DFT results

crystal & space group & case & method & result & measured \\
\hline
trigonal barium silicide & - & at 2 GPa & DFT-PBEsol & unit-cell edge length a 4.016 Å; lattice parameter c 5.117 Å; crystal density 4.496 g cm⁻³; mean NN distance 2.674 Å; shortest bond length from Ba to its first coordination sphere 3.251 Å; d$_{max}$ from Ba to its first coordination shell 3.251 Å & BaSi2 (P-3m1) at ambient pressure: a = 4.061, c = 5.293 Å (polycrystal, powder XRD); BaSi2 (high-pressure form, EuGe2 type, P-3m1): density = 4.26 g/cm³ \\
cuprous aluminum chloride & P-42c & +0.5% uniaxial strain along [001] & DFT-PBEsol & unit-cell edge length a 5.387 Å; lattice parameter c 9.925 Å; crystal density 2.679 g cm⁻³; mean NN distance 2.181 Å; shortest bond length from Cl to its first coordination sphere 2.158 Å; d$_{max}$ from Cl to its first coordination shell 2.297 Å & unstrained CuAlCl4 (P-42c): a = 5.43, c = 10.096 Å (single crystal, single-crystal X-ray diffraction) \\
NbSnPtS$_6$ & Cm & -1.6% biaxial strain in the (010) plane & PBE+D3(BJ) & unit-cell edge length a 12.40 Å; unit-cell parameter b 3.538 Å; lattice parameter c 8.251 Å; crystal density 5.712 g cm⁻³; mean NN distance 2.429 Å; shortest bond length from Nb to its first coordination sphere 2.340 Å & - \\
PbGeAs2 & R3m & - & PBE+D3(BJ) & unit-cell edge length a 3.978 Å; lattice parameter c 26.27 Å; crystal density 5.946 g cm⁻³; mean NN distance 2.528 Å & - \\
VSnS4 & P2/m & -3% biaxial strain in the (100) plane & PBE+D3(BJ) & unit-cell edge length a 5.598 Å; unit-cell parameter b 3.343 Å; lattice parameter c 6.079 Å; crystal density 4.349 g cm⁻³; mean NN distance 2.397 Å; shortest bond length from V to its first coordination sphere 2.365 Å & - \\
MgMn$_6$Ga$_2$Sn$_4$ & P6/mmm & - & DFT-PBE & unit-cell edge length a 5.359 Å; lattice parameter c 8.771 Å & - \\
GeBi$_4$Te$_7$ & P-3m1 & - & rev-vdW-DF2 & unit-cell edge length a 4.389 Å; lattice parameter c 23.98 Å; crystal density 7.476 g cm⁻³; mean NN distance 3.083 Å; shortest bond length from Bi to its first coordination sphere 3.081 Å; d$_{max}$ from Bi to its first coordination shell 3.277 Å & a = 4.356, c = 23.928 Å (powder X-ray diffraction), density = 7.61 g/cm³ (hexagonal) \\
Fe6Co2PtNi3 & Pm & +1.2% biaxial strain in the (001) plane & DFT-PBE & unit-cell edge length a 5.834 Å; unit-cell parameter b 3.616 Å; lattice parameter c 7.092 Å; crystal density 9.605 g cm⁻³; mean NN distance 2.497 Å; shortest bond length from Fe to its first coordination sphere 2.459 Å & - \\